| compound | space group | system | experiment | theory | V/N [A^3/atom] |
|---|---|---|---|---|---|
| Rb3MnO4 | I-42m | - | - | DFT-PBE | 22 |
| cubic Rb$_2$AgAu | Fm-3m | - | - | DFT-r2SCAN | 36 |
| tetragonal MgRuRhSb | P4/nmm | - | - | DFT-r2SCAN | 15 |
| hexagonal Ba$_2$CoMnO$_6$ | P6$_3$mc | - | - | r2SCAN+U | 13 |
| tetragonal magnesium thiogallate | I-4 | - | MgGa2S4 (C2/c): volume = 20.81 Å³/atom (diffraction) | DFT-r2SCAN | 22 |
| tetragonal mercurous fluoride | I4/mmm | - | volume = 18.25 Å³/atom (diffraction) | DFT-r2SCAN | 18 |
| hexagonal Ba$_3$CdGa$_2$Si$_3$ | P-62m | - | - | DFT-r2SCAN | 28 |
| Cs2KEuF6 | Fm-3m | - | - | DFT-r2SCAN | 22 |
| monoclinic Cs$_2$KOF | C2/m | - | - | DFT-r2SCAN | 28 |
| orthorhombic KMnPO$_4$·H$_2$O | Pmn2$_1$ | - | - | r2SCAN+U+rVV10 | 11 |
| orthorhombic ScFe$_2$Si$_2$ | Pbcm | - | volume = 13.44 Å³/atom (diffraction) | DFT-PBEsol | 13 |
| LiOH | Ama2 | - | LiOH (P4/nmm): volume = 9.08 Å³/atom (diffraction) | r2SCAN+rVV10 | 8 |
| rhombohedral sodium tetrafluoroberyllate | R3 | - | Na2BeF4 (P21/c): volume = 12.51 Å³/atom (diffraction) | r2SCAN+rVV10 | 17 |
| triclinic CsAg$_3$Te$_2$ | P-1 | ISPIN = 1 | - | r2SCAN+rVV10 | 29 |
| VO(PO4) | P4/n | - | VO(PO4) (Pnma): volume = 11.87 Å³/atom (diffraction) | r2SCAN+rVV10 | 11 |
| rhombohedral PdAuSn$_3$Bi$_3$ | R3m | - | - | DFT-r2SCAN | 28 |
| cubic AgTaKr$_2$Cl$_6$ | Fm-3m | - | - | DFT-r2SCAN | 28 |
| rhombohedral Ba$_2$CrSbO$_6$ | R3m | - | - | DFT-r2SCAN | 14 |
| tetragonal Be$_8$SiAs$_4$ | I4/m | - | - | DFT-r2SCAN | 14 |
| triclinic Be$_4$In$_5$Ir$_3$S$_{16}$ | P-1 | - | - | r2SCANh | 19 |
| tetragonal Tl$_2$Au$_2$HfSe$_4$ | P4$_2$/nnm | - | - | r2SCAN+rVV10 | 27 |
| trigonal IrTeI | P3m1 | - | - | r2SCAN+D4 | 28 |
| tetragonal BaPt$_2$Cd$_2$ | I4/mmm | - | - | DFT-PBE | 24 |
| hexagonal CaZn$_2$N$_2$ | P6$_3$/mmc | - | - | DFT-r2SCAN | 12 |
| GdGaF6 | R-3 | - | - | DFT-r2SCAN | 15 |
| orthorhombic YBeScO$_4$ | Pnma | - | - | DFT-r2SCAN | 12 |
| trigonal Cs$_3$RbCr$_2$O$_8$ | P-3m1 | - | - | DFT-r2SCAN | 21 |
| orthorhombic Na$_2$PdTe$_2$ | Immm | - | - | DFT-r2SCAN | 27 |
| NiAs-type molybdenum mononitride | - | - | MoN (P63mc): volume = 10.01 Å³/atom (diffraction) | DFT-r2SCAN | 10 |
| trigonal Ge$_5$As$_2$S$_5$ | P3m1 | - | - | DFT-PBE | 22 |
| trigonal KCu$_3$S$_2$ | P-3m1 | - | KCu3S2 (C2/m): volume = 18.23 Å³/atom (diffraction) | HSEsol | 23 |
| cubic NaCu$_3$CrS$_4$ | P-43m | - | - | DFT-r2SCAN | 19 |